Within DFT (PBE), rock-salt TiN (space group Fm-3m) (-3% biaxial strain in the (001) plane) is found to have an atomic volume of 9 Å3/atom. In the lab, unstrained TiN (Fm-3m) shows a volume of 9.51 Å³/atom (diffraction).
Within DFT-LDA, La2 S1 Se2 (space group P-6m2) ((10-10) plane strained biaxially by -0.5%) is found to have an atomic volume of 33 Å3/atom.
Within DFT (PBE), Re1 Ru2 Si2 Y1 (space group Cmmm) is found to have an atomic volume of 16 Å3/atom.
Co1 Ni4 Pd1 Pt2 (space group Pmmm) was studied in SevenNet-l3i5 (machine-learned potential), where its atomic volume equals 13 Å3/atom.